DFT results

Formula	Space group	Functional	Remark	Cell volume per atom [Å^3/atom]	measured
NbRbCsCl4Br2	I-4m2	r2SCAN	-	31.3	-
CsFeI2Br	C2/m	SevenNet-l3i5 (machine-learned potential)	doubtful: it relaxed to a cell whose proportions differ from the given one's by over 8%	46.7	-
Pd2Ta3	I4/mmm	PBEsol	doubtful: it relaxed to a cell whose proportions differ from the given one's by over 8%	16.4	-
CsRb2MgBr5	Immm	r²SCAN+SOC	-	37.3	-
KIn2ClBr2	I4/mmm	PET-MAD-S 1.6 (machine-learned potential)	-	34.8	-
Mg2PbBa3F12	Amm2	PBEsol	-	14.5	-
Sn8AuPd	P2/c	r2SCAN	-	24.8	-
Pb3MoO8	Immm	r2SCAN	-	14.2	-
YScAs	P4/nmm	r2SCAN	-	22.2	-
Ga4InNAs4	R3m	PET-MAD-S 1.6 (machine-learned potential)	-	21.2	-
Sr2SiO4	I4/mmm	r2SCAN	-	12.0	-
NiPd2CoFe4	P4/mmm	PBEsol	-	12.0	-
CuLa2Ba	P-3m1	PET-OMat-S (machine-learned potential)	-	39.3	-
InRh3Mg2	P4/mmm	PET-OMat-S (machine-learned potential)	-	15.8	-
Ni4Pt3Fe2	C2/m	PBEsol	-	12.3	-
PbGe3Te12	I4/mmm	r2SCAN	-	30.8	-
Pd8Co	I4/mmm	PBEsol	-	14.2	-
MgBa2B2S6	C2/m	HSE06	-	22.7	-
WCo2Si2	Fmmm	WC	-	12.2	-
Ga2AuLa	C2/m	PBEsol	-	21.4	-
Mg4Sr	I4/m	MACE-MPA-0 (machine-learned potential)	-	28.0	Mg4Sr (P63/mmc): volume 30.15 Å³/atom (diffraction)
WTaO4	Cm	r²SCAN+D3(BJ)	-	11.9	-
epsilon-InSe	P-6m2	rev-vdW-DF2	-	29.9	-
CuCsAs	C2/m	PBEsol	-	30.0	-
Pt3Ni5Rh6	Amm2	PET-OMat-S (machine-learned potential)	-	13.4	-
NiZrSi2	Cmcm	MACE-MPA-0 (machine-learned potential)	-	14.7	-
BaZn2Al5	Immm	PBEsol	-	19.6	-
RhRuTe4	P2_1/c	MACE-MPA-0 (machine-learned potential)	-	22.7	-
CaSbSe2F	P4/nmm	SevenNet-l3i5+D3(BJ) (machine-learned potential)	-	22.2	-
ordered BaAs2.5P0.5	Cm	r2SCAN	-	27.8	-
Co12IrRu3Nb8	R-3m	PBEsol	-	13.0	-
AlSI	Pmn2_1	rVV10	-	29.7	-